First-principles data

crystal & space group & case & method & remark & result & experiment \\
\hline
Heusler Pd₂ZrAl & No. 225 & - & PBE0 & - & average volume per atom 16.5 Å³/atom & - \\
marcasite-type RuSb₂ & - & - & PBEsol & - & average volume per atom 21.0 Å³/atom & volume 21.05 Å³/atom (diffraction) \\
C & Fd-3m & - & r2SCAN+rVV10 & without LO-TO splitting & maximum zone-center phonon frequency (no LO-TO splitting) 1326 1/cm & highest zone-centre phonon 1332 cm⁻¹ (diamond, single crystal, Raman) \\
Ba5Nb4O15 & P-3m1 & - & HSEsol & - & E_form -3.12 eV atom⁻¹ & - \\
MnAl2O4 spinel & Fd-3m & - & PBEsol, at 300 K with vibrations, on the crystal relaxed again in that & - & average volume per atom 9.9 Å³/atom & - \\
3R-CuInO₂ & - & - & vdW-DF3-opt2 & - & E_form -1.27 eV atom⁻¹ & - \\
Ca₃Al₂Si₃O₁₂ & No. 230 & - & rev-vdW-DF2 & - & average volume per atom 10.5 Å³/atom & volume 10.40 Å³/atom (298 K, diffraction) \\
defect stannite HgIn₂Te₄ & - & - & RPBE & - & average volume per atom 39.5 Å³/atom & HgIn2Te4 (I-4): volume 33.81 Å³/atom (diffraction) \\
In₄(P₂S₆)₃ & No. 14 & geometry: r2SCAN-rVV10 & PBE0 & - & calculated smallest valence-to-conduction band separation at the same k-point 3.31 eV & - \\
RhGa3 & P42/mnm & - & r2SCAN & - & cohesive energy (E_c) 3.91 eV atom⁻¹ & - \\
CsSbS₂ & No. 14 & - & SCAN & - & E_form -0.84 eV atom⁻¹ & - \\
Th₃N₄ & No. 166 & - & HSEsol & - & calculated bandgap 2.28 eV & band gap 1.7 eV \\
rock-salt LiCl & Fm-3m & - & r2SCAN+D4 & - & TO(Γ) frequency 200 1/cm & zone-centre TO phonon 191 cm⁻¹ (table mostly at 300 K) \\
B1 SmTe & - & 4f electrons treated as valence & PBEsol & - & average volume per atom 32.0 Å³/atom & - \\
LiF & - & - & r2SCAN+rVV10 & - & average volume per atom 7.8 Å³/atom & volume 8.17 Å³/atom (diffraction) \\
marcasite-type FeSe₂ & - & - & vdW-DF3-opt2 & - & average volume per atom 16.4 Å³/atom & volume 16.52 Å³/atom (198 K, diffraction) \\